First-principles data

1. BaCuB2O5 (space group C2): PBEsol static dielectric constant κ 9.3; vs experimental value: static permittivity = 7.3 (ceramic, microwave frequency)
2. Cs2ZnSn3Se8 (space group P212121): r²SCAN+D4 cell parameter a 7.867 angstrom, b 12.753 angstrom, c lattice constant 18.501 angstrom; vs experimental value: a = 7.815, b = 12.653, c = 18.375 Å (293 K, diffraction, on the paper's own axes)
3. antifluorite lithium sulfide: rev-vdW-DF2 computed VBM–CBM gap 3.36 eV
4. W5Si3-type Cr5Si3: SCAN (remark: in its own antiferromagnetic order) magnetic moment 0.00 μB/atom
5. potassium nonahydridorhenate (space group P-62m): B3LYP computed VBM–CBM gap 6.78 eV
6. Pd2Al (space group Pnma): RPBE mean atomic volume 15.1 Å³ per atom
7. ceria (CeO2) (space group Fm-3m): LAK computed direct band gap 2.25 eV; vs experimental value: smallest direct gap = 3.27 eV (cubic fluorite, powder, UV-vis absorption)
8. ZrCuCsS3 (space group Cmcm): LDA computed VBM–CBM gap 0.49 eV; vs experimental value: band gap = 1.42 eV (diffuse reflectance)